Simulation summary

DFT (PBEsol) predicts that Th2MgTe in Fm-3m has a density of 9.19 g/cm³ and an electronic DOS g(E_F) of 0.90 per eV per atom.
anisotropic Eliashberg theory in PBEsol predicts that Sc₃MgN in Pm3̄m, cubic has a superconducting transition temperature from anisotropic Eliashberg theory of 1.3 K.
r²SCAN+rVV10 gives HfOCl2 in Immm a min. optical phonon freq. (Γ point) of -96 cm^-1 and a highest optical phonon frequency for q → 0 including the nonanalytic term of 837 cm^-1.
linear response in r²SCAN predicts that YRu3B2 in P6/mmm has an electron-phonon coupling constant λ (r2SCAN) of 0.66. As measured, it has an electron–phonon coupling constant of 0.43 (polycrystal, by McMillan's formula, inverted McMillan formula).